{"compound": "monoclinic Dy4B6O15", "space_group": "C2/c, no. 15", "method": "r²SCAN", "remark": "4f levels left out", "energy above hull [meV/atom]": 30, "density [g/cm³]": 6.69}
{"compound": "triclinic C12H16CoN6O2S2", "space_group": "P-1, no. 2", "method": "r2SCAN+rVV10", "volume [Å³/atom]": 10.3, "observed": "volume = 11.09 Å³/atom (293 K, diffraction)"}
{"compound": "monoclinic Rb3MnSc2Se6", "space_group": "C2/m, no. 12", "method": "r2SCAN+rVV10", "energy above hull [meV/atom]": 53, "cohesive energy [eV/atom]": 4.11, "density [g/cm³]": 4.55}
{"compound": "A15 Cr3Ir", "method": "r²SCAN", "volume [Å³/atom]": 13.1, "observed": "volume = 12.71 Å³/atom (diffraction)"}
{"compound": "triclinic Tl2MgNp3O12", "space_group": "P-1, no. 2", "method": "r2SCAN+U", "other spins edge below the valence band top [eV]": 0.11, "other spins edge above the conduction band bottom [eV]": 0.01}
{"compound": "monoclinic MgGe(PO4)2", "space_group": "C2/m, no. 12", "method": "r²SCAN", "elastic constant (C44) [GPa]": 71.5, "elastic constant (C55) [GPa]": 89.7, "elastic constant (C66) [GPa]": 83.2, "elastic constant (C15) [GPa]": 36.4, "elastic constant (C25) [GPa]": 12.7, "elastic constant (C35) [GPa]": 26.7}
{"compound": "hexagonal FrMnCl3", "space_group": "P63/mmc, no. 194", "method": "r2SCAN+U+rVV10", "mean Bader charge (Fr) [e]": 0.89, "mean Bader charge (Mn) [e]": 1.43, "mean Bader charge (Cl) [e]": -0.77}
{"compound": "tetragonal La2RhAl7", "space_group": "P-4m2, no. 115", "method": "r²SCAN", "mean Bader basin volume (La) [Å³]": 23.2, "mean Bader basin volume (Rh) [Å³]": 28.8, "mean Bader basin volume (Al) [Å³]": 18.4}
{"compound": "monoclinic CmIO5", "space_group": "C2/c, no. 15", "method": "r2SCAN shifted to the HSE06 gap", "onset of direct absorption at 1 per μm [eV]": 3.01, "calculated onset above band gap [eV]": 0.16, "onset of direct absorption at 10 per μm [eV]": 3.53, "direct absorption at 589 nm [per μm]": 0.00, "efficiency of an ideal solar cell 0.5 μm thick by direct absorption [%]": 4.3}
{"compound": "triclinic KOsH2Cl8", "space_group": "P-1, no. 2", "method": "r2SCAN+rVV10", "volume [Å³/atom]": 22.8}
{"compound": "ScMnGa5", "space_group": "P4/mmm", "method": "r²SCAN", "nearest neighbours (Mn–Ga) [Å]": 2.50, "nearest neighbours (Ga–Ga) [Å]": 2.72, "nearest neighbours (Sc–Ga) [Å]": 2.89}
{"compound": "orthorhombic Ca2Au3", "space_group": "Immm, no. 71", "method": "r²SCAN", "states at the Fermi level [per eV per atom]": 0.38}
{"compound": "monoclinic Ba3CaLa2Te6", "space_group": "C2/m, no. 12", "method": "r2SCAN+rVV10", "band centre from the Fermi level (filled shells, Te 5s) [eV]": -11.89, "electrons per atom (filled shells, Te 5p)": 5.0, "band centre from the Fermi level (filled shells, Te 5p) [eV]": -3.59}
{"compound": "HfIr3B4", "space_group": "P63/m", "method": "r²SCAN", "nearest neighbours (B–B) [Å]": 1.75, "nearest neighbours (Ir–B) [Å]": 2.14, "nearest neighbours (Hf–B) [Å]": 2.59}
{"compound": "Sc4IrBi2", "space_group": "I4/mcm", "method": "r²SCAN", "states at the Fermi level [per eV per atom]": 0.33}
{"compound": "orthorhombic Hf2Rh5Ge", "space_group": "Pbam, no. 55", "method": "r²SCAN", "interband ε2 (3 eV)": 20, "interband ε2 (5 eV)": 13}
{"compound": "monoclinic Cs3HICl", "space_group": "P21/m, no. 11", "method": "r2SCAN+rVV10", "electrons per atom (filled shells, Cs 5p)": 6.0, "band centre from the valence band top (filled shells, Cs 5p) [eV]": -8.40, "electrons per atom (filled shells, H 1s)": 1.7, "band centre from the valence band top (filled shells, H 1s) [eV]": -0.16, "electrons per atom (filled shells, I 5p)": 5.7, "band centre from the valence band top (filled shells, I 5p) [eV]": -2.00}
{"compound": "Na3BeO3", "space_group": "P21/c", "method": "HSE06", "sizes of the largest moments within atomic spheres (O) [μB]": 0.43}
{"compound": "MgHfZrZn", "space_group": "P4mm", "method": "r²SCAN", "net magnetic moment [μB/atom]": 0.04}
{"compound": "rhombohedral Sr7Al10", "space_group": "R-3m, no. 166", "method": "r²SCAN", "plasma frequency [eV]": 2.01, "rms Fermi velocity [×10⁵ m/s]": 3.57, "resistivity times mean free path [×10⁻¹⁶ Ω m²]": 46.5, "lowest plasma frequency [eV]": 1.77, "highest plasma frequency [eV]": 2.11, "resistivity times mean free path along best axis [×10⁻¹⁶ Ω m²]": 42.5}
{"compound": "NiPt2Zn4", "space_group": "R-3m", "method": "r²SCAN", "elastic constant (C11) [GPa]": 208, "elastic constant (C12) [GPa]": 141, "elastic constant (C13) [GPa]": 116, "elastic constant (C33) [GPa]": 186, "elastic constant (C44) [GPa]": 15.8, "elastic constant (C14) [GPa]": -8.7}
{"compound": "Cu3Au2Zn6", "space_group": "Imm2", "method": "r²SCAN", "nearest neighbours (Cu–Zn) [Å]": 2.48, "nearest neighbours (Zn–Zn) [Å]": 2.53, "nearest neighbours (Au–Zn) [Å]": 2.60}
{"compound": "Cs2LiPuAt6", "space_group": "Fm-3m", "method": "r2SCAN+rVV10", "volume [Å³/atom]": 46.5}
{"compound": "CoFeS4", "space_group": "P2/m", "method": "r²SCAN", "elastic constant (C46) [GPa]": 11.7}
{"compound": "TmFeO3", "space_group": "Pnma", "method": "r2SCAN+U shifted to the HSE06 gap", "remark": "4f levels left out", "onset of direct absorption at 1 per μm [eV]": 3.73, "calculated onset above band gap [eV]": 0.06, "onset of direct absorption at 10 per μm [eV]": 3.94, "direct absorption at 589 nm [per μm]": 0.00, "efficiency of an ideal solar cell 0.5 μm thick by direct absorption [%]": 0.5}
{"compound": "orthorhombic HoYCr2O8", "space_group": "F222, no. 22", "method": "r2SCAN+U shifted to the HSE06 gap", "refractive index at long wavelengths": 2.16, "electronic permittivity": 4.65, "refractive index at 589 nm": 2.52, "birefringence at long wavelengths": 0.172, "birefringence at 589 nm": 0.132, "onset of direct absorption at 1 per μm [eV]": 2.31}
{"compound": "Hf2TiRh3", "space_group": "Immm", "method": "r²SCAN", "formation energy [eV/atom]": -0.92}
{"compound": "orthorhombic Sc6RhIr5", "space_group": "Cmmm, no. 65", "method": "r²SCAN", "mean Bader charge (Sc) [e]": 1.63, "mean Bader charge (Rh) [e]": -1.28, "mean Bader charge (Ir) [e]": -1.70}
{"compound": "Y3Mg3RhIr2", "space_group": "P-62m", "method": "r²SCAN", "bulk modulus [GPa]": 96}
{"compound": "monoclinic Rb2U2NpS6", "space_group": "C2/m, no. 12", "method": "HSE06", "calculated band gap [eV]": 0.41}
{"compound": "tetragonal LaAg4In8", "space_group": "I4/mmm, no. 139", "method": "r²SCAN", "elastic constant (C11) [GPa]": 93.9, "elastic constant (C12) [GPa]": 58.5, "elastic constant (C13) [GPa]": 48.1, "elastic constant (C33) [GPa]": 84.8, "elastic constant (C44) [GPa]": 15.1, "elastic constant (C66) [GPa]": 23.2}
{"compound": "orthorhombic Mo2Ir3B5", "space_group": "Imm2, no. 44", "method": "r²SCAN", "permittivity at 633 nm (ε1)": 4.2, "permittivity at 633 nm (ε2)": 24}